C$_{10}$H$_{22}$Cl$_{4}$Se$_{2}$Sn (space group C2/c); rVV10; cell volume per atom: 11 Å³/atom [measured: volume = 11.67 Å³/atom (120 K, diffraction)]
InNi7O12 (space group Im-3); PBEsol (remark: doubtful); cell volume per atom: 9 Å³/atom
cubic cesium lead bromide; LDA; m$_{h}$* (harmonic average over directions): 0.117 m_0 [measured: CsPbBr3 (Pnma): hole mass = 0.24 m_e (single crystal, angle-resolved photoelectron spectroscopy)]
Zr$_{4}$Te$_{5}$S (space group C2/m); PET-OMAD-S (machine-learned potential) (remark: without LO-TO splitting); highest Γ-point phonon frequency: 429 1/cm
AuCu$_{5}$ (space group Pmmn), +0.75% uniaxial strain along [001]; EAM (force field); cell volume per atom: 13 Å³/atom
D022 tantalum trialuminide; r²SCAN; elastic-constant Debye temperature T$_{D}$: 534.9 K
Pd$_{7}$Cu (space group I4/mmm); vdW-DF3-opt2; calculated band gap: 0.0 eV
wurtzstannite CZTS, +2.4% biaxial strain in the (010) plane; r²SCAN; total energy per atom referenced to zero strain: 9.342 meV per atom; average in-plane stress (tensile positive): 3.112 GPa
Y$_{3}$RuSn$_{3}$Ge$_{2}$ (space group P$\bar{6}$2m), +1.5% uniaxial strain along [1-100], other dimensions held; r²SCAN; N(E) within ~0.2 eV of E$_{F}$: 0.510 states/eV per atom; total energy per atom referenced to zero strain: 0.774 meV per atom; σ$_{uniaxial}$ (tensile > 0): 0.886 GPa
Pb$_{5}$Se$_{4}$Te (space group Immm); MS1 (remark: doubtful: it includes the strain energy of another functional's geometry); formation enthalpy: -0.5 eV per atom
HfSiO$_{4}$ (hafnium silicate) (space group I4$_{1}$/amd), +0.5% biaxial strain in the (001) plane; PBEsol; total energy per atom referenced to zero strain: 0.587 meV per atom; average in-plane stress (tensile positive): 1.995 GPa
Ba$_{2}$GeO$_{4}$ (barium orthogermanate) (space group P2$_{1}$/c), on the lattice of Sr2GeO4; r²SCAN; conduction-band effective mass: 0.55 m_0
BaMoAsO6 (space group P-31c); r²SCAN; formation enthalpy: -2.2 eV per atom
Cu4In4Se7S (space group Imm2), -2.4% uniaxial strain along [010]; r²SCAN; a: 8.189 Å; cell parameter along the b axis: 8.006 Å; c-axis lattice parameter: 11.68 Å; calculated density: 5.632 g/cm³; average nearest-neighbour interatomic distance: 2.424 Å; shortest bond length from In to its first coordination sphere: 2.532 Å
KNaSrCaI$_{6}$ (space group R3), -2% uniaxial strain along [11-20]; HSEsol; calculated minimum vertical band gap: 4.948 eV
Sb$_{2}$CrO$_{2}$S$_{3}$ (space group I4/mmm), spins ferromagnetic; HISS; calculated band gap: 0.0 eV
Zr$_{2}$MnCu (space group Immm); MACE-MPA-0 (machine-learned potential); bulk elastic modulus: 99 GPa
Ga$_{3}$Al$_{3}$As$_{2}$Sb$_{4}$ (space group P3m1), -1.6% biaxial strain in the (10-10) plane; optPBE-vdW; total energy per atom referenced to zero strain: 4.909 meV per atom; average in-plane stress (tensile positive): -1.742 GPa
Sn$_{8}$Bi$_{2}$AsP$_{3}$ (space group Pm); SCAN+rVV10; calculated band gap: 0.0 eV
CsMg$_{3}$ZnPAs$_{2}$ (space group Pmm2); r²SCAN; a: 4.276 Å; cell parameter along the b axis: 4.428 Å; c-axis lattice parameter: 10.69 Å; calculated density: 3.710 g/cm³; average nearest-neighbour interatomic distance: 2.731 Å; shortest bond length from Zn to its first coordination sphere: 2.491 Å
Mn$_{2}$Cl$_{2}$BrI (space group Cm), spins parallel; LDA; largest on-site spin moment: 4.433 μ_B
WSe$_{2}$ (tungsten diselenide) (space group P$\bar{6}$m2), at 2 GPa; LDA; conduction-band effective mass: 0.46 m_0
Sr$_{2}$CoNbO$_{6}$ (space group Fm$\bar{3}$m); LDA; lowest q = 0 optical phonon frequency ν$_{opt}$ (minus sign if imaginary): 60.71 1/cm
Li$_{2}$NbVTe$_{4}$ (space group P$\bar{6}$m2); r²SCAN; formation enthalpy: -0.7 eV per atom
PrCoC$_{2}$ (space group Cc); PBEsol+DMFT; max. long-lived d moment (PM state): 0.108 μ_B; largest instantaneous d-shell magnetic moment: 1.415 μ_B; effective mass enhancement: 1.218
C$_{10}$H$_{6}$Al$_{2}$F$_{4}$N$_{4}$ (space group C2/m); rVV10; formation enthalpy: -0.6 eV per atom
BaP2O6 (space group C2/c); SevenNet-0 (machine-learned potential) (remark: without LO-TO splitting); highest Γ-point phonon frequency: 1144 1/cm
CBr$_{3}$F (tribromofluoromethane) (space group Pnma); r2SCAN+D3(BJ)+SOC; cell volume per atom: 26 Å³/atom
Mg$_{2}$Pt$_{2}$ZnIn (space group P$\bar{4}$m2); PBEsol; formation enthalpy: -0.5 eV per atom
CaPt$_{2}$ZnGa (space group P4/nmm); PBEsol; formation enthalpy: -0.8 eV per atom
Sr$_{2}$CuSO$_{6}$ (space group I4/m); LDA (remark: doubtful: it includes the strain energy of another functional's geometry); formation enthalpy: -2.1 eV per atom
Si3C4 (space group C2/m), +3% shear strain between [100] and [010]; HSE06; average nearest-neighbour interatomic distance: 1.698 Å; shortest bond length from C to its first coordination sphere: 1.561 Å; maximum distance from C to its first-shell neighbors: 1.920 Å